Compound; Space group; observed; Theory; Remark; E_f [eV/atom]
Sn₂Si₂SSe₇; P1, No. 1; -; r2SCAN+D3(BJ); doubtful: it includes the strain energy of another functional's geometry; -0.48
Al₃GaIn₂Sb₆; C2, No. 5; -; PET-OMat-S+D3(BJ) (machine-learned potential); -; -0.04
SnHfO₄; Cmmm, No. 65; -; DFT (PBE); -; -2.51
Ba6SiGeO10; I-42m; -; DFT (PBEsol); -; -2.81
AlNi₁₂GeSi₂; I4/mmm, No. 139; -; DFT (PBEsol); doubtful: it includes the strain energy of another functional's geometry; -0.44
Zn₅S₂Te₃; R3m, No. 160; -; r2SCAN meta-GGA; -; -0.66
Ni3Sn-type CdMg₃; -; formation enthalpy -22.6 kJ/mol for CdMg3 (298 K); RPBE; -; -0.08
iron dichloride; R3̄m, No. 166; formation enthalpy -342 kJ/mol (trigonal); SCAN; doubtful: it includes the strain energy of another functional's geometry; -1.08
AgCu₃I₄; P4̄3m, No. 215; -; DFT (PBE); -; -0.27
AgCuSn; I4/mmm; -; DFT-LDA; doubtful: it includes the strain energy of another functional's geometry; 0.06
Co₆TiSi₆; P6/mmm, No. 191; -; rSCAN; doubtful: it includes the strain energy of another functional's geometry; -0.44
H4MnO2BrCl; Cm; -; DFT (PBEsol); not the ground state; -1.04
C₂Si; P3m1, No. 156; -; MACE-MPA-0 (machine-learned potential); -; 0.31
GaInP₂; P3m1, No. 156; -; MACE-MPA-0 (machine-learned potential); -; -0.29
Mg2CdZnS2O2; Pm; -; r2SCAN meta-GGA; -; -1.65
Rb2AgSb; Cmcm; -; DFT-LDA; doubtful: it includes the strain energy of another functional's geometry; -0.38
NiAs-type chromium monoantimonide; -; formation enthalpy -0.031 eV per atom (give or take 0.028, at 298 K, by direct synthesis calorimetry); r2SCAN meta-GGA; doubtful: it includes the strain energy of another functional's geometry; -0.11
SnSb₂Se₂Te₂; R3m, No. 160; -; rVV10; -; -0.22
Cu₂Pt; P2₁/m, No. 11; -; MACE-MPA-0 (machine-learned potential); -; -0.12
Ni₂Hf₃Si₃; Cmcm, No. 63; -; r2SCAN+rVV10; -; -0.92
Zn₆TeSO₄; Cm, No. 8; -; DFT (PBE); -; -1.07
hexagonal lanthanum oxysulphide; P3̄m1, No. 164; formation enthalpy -1724 kJ/mol, or -3.573 eV/atom (powder, average of compiled experimental values); SevenNet-l3i5+D3(BJ) (machine-learned potential); -; -3.30
Ni₄CoGd; Cmmm, No. 65; -; MACE-MPA-0 (machine-learned potential); -; -0.25
IrMo₂TiO₈; P2/m, No. 10; -; DFT (PBE); -; -1.86